Computed values

| formula | space group | case | theory | remark | result | lab value |
|---|---|---|---|---|---|---|
| BiKSTe | R3m, No. 160 | - | WC | - | theoretical band gap 1.39 eV | - |
| ordered TlCd₀.₅Zn₀.₅F₃ | Fm-3m, No. 225 | - | PBEsol | - | density 7.603 g/cm³; mean distance to the nearest neighbour 2.243 Å; lattice constant a 8.490 Å; mean distance from the Tl site to its 12 nearest neighbours 3.003 Å | - |
| antiperovskite Ca3SnO | Pm-3m | -0.75% biaxial strain in the (110) plane | OFR2 | - | volume 21.6 Å³/atom | unstrained Ca3SnO (Pm-3m): volume 22.59 Å³/atom (diffraction) |
| FeTa₅ | Cmmm, No. 65 | - | MACE-MPA-0 (machine-learned potential) | - | volume 16.9 Å³/atom | - |
| Sn₄In₂CuAu | P3m1, No. 156 | - | BLYP | doubtful: it includes the strain energy of another functional's geometry | formation energy 0.11 eV/atom | - |
| AlCu₂Sr₂ | R-3m, No. 166 | - | LDA | - | density of states within about 0.2 eV of the Fermi level 0.674 states/eV per atom | - |
| Cu₂KAsO₄ | I222, No. 23 | - | HSE06 | - | volume 14.6 Å³/atom | - |
| Cd2Mg2SeTe3 | P3m1 | - | MACE-MPA-0 (machine-learned potential) | - | shear modulus (Hill average) 12.19 GPa; Young's modulus (Hill average) 32.78 GPa; elastic constant C11 53.37 GPa; elastic constant C12 29.13 GPa; elastic constant C13 23.31 GPa; elastic constant C33 58.71 GPa | - |